InGaAlAs3 (#156) by PBEsol+D3(BJ) -> formation energy from the elements -0.2 eV atom⁻¹
YZrF6 (Fm-3m), on the lattice of ScZrF6 by HSE06 hybrid DFT -> calculated band gap 0.0 eV
PdPt3S4 (#12) by optB88-vdW -> mean density of states in a window of roughly ±0.2 eV centred on E_F 0.473 states/eV per atom
CuMgPtSb (#216) by DFT (PBEsol) -> formation energy from the elements -0.3 eV atom⁻¹
BaSrLa4Ca2O10 (#97) by r2SCAN meta-GGA -> conduction-band effective mass 0.79 m0
indium antimonide-IV (#63), [001] axis strained uniaxially by +1.2% by MACE-MPA-0 (machine-learned potential) (remark: doubtful: it relaxed to a cell whose proportions differ from the given one's by over 8%) -> lowest zone-center optical phonon frequency (negative if imaginary) 14.38 cm-1
Hf2NbIrO8 (#35) by TASK -> calculated band gap 1.1 eV
HfNb2S6 (#162) by vdW-DF-cx -> volume per atom 19 Å3/atom
Pt2Cl5F3 (#8) by HSE06 hybrid DFT (remark: doubtful) -> orientationally averaged effective hole mass (harmonic average) 2.217 m0
MgFeF6 (#148), +0.8% biaxial strain parallel to (0001) by r2SCAN+rVV10 -> magnetic moment per atom 0.5 μ_B/atom
TaSe2H (#160) by rVV10 -> bulk modulus B 53 GPa
Pb2In2STe4 (#164) by rev-vdW-DF2 -> mean density of states in a window of roughly ±0.2 eV centred on E_F 0.086 states/eV per atom
Hg3Be2Se5 (#160) by SevenNet-0 (machine-learned potential) -> volume per atom 25 Å3/atom
Mn2FeAl (#216) by HSE06 hybrid DFT (remark: without LO-TO splitting) -> top zone-centre optical mode 277 cm-1
strontium nitride bromide (#160) by HSE06 hybrid DFT -> calculated band gap 2.7 eV
Fe3Ge (#223) by MS-B86bl -> mean density of states in a window of roughly ±0.2 eV centred on E_F 0.476 states/eV per atom, spin polarization ratio near the Fermi energy -26.23 %, maximum atom-resolved spin moment 2.617 Bohr magnetons; vs expt.: Fe3Ge (Pm-3m): ordered moment 2.2 μB (for Fe, by magnetisation measurements)
LiFeF6 (#148) by HSE06 hybrid DFT -> lowest zone-center optical phonon frequency (negative if imaginary) 72.71 cm-1
Zr2Sn2PtS10 (#164), at 1 GPa by vdW-DF-cx -> calculated band gap 0.3 eV
TiGeO4 (#119) by r2SCAN+D3(BJ)-ATM -> calculated lowest direct bandgap 3.073 eV
MgTiPtCu (#216) by SOGGA11 -> lowest zone-center optical phonon frequency (negative if imaginary) 86.40 cm-1
Rh3Pt (#221) by RPA@r2SCAN -> formation energy from the elements 0.0 eV atom⁻¹
HfNiCuIn (#216), -3% biaxial strain parallel to (001) by HSE06 hybrid DFT -> calculated band gap 0.0 eV
In5PAs4 (#160) by GFN1-xTB (tight binding) -> volume per atom 28 Å3/atom
NbMo2C (#63), lattice fixed to that of NbV2C by r2SCAN+SOC -> mean density of states in a window of roughly ±0.2 eV centred on E_F 0.508 states/eV per atom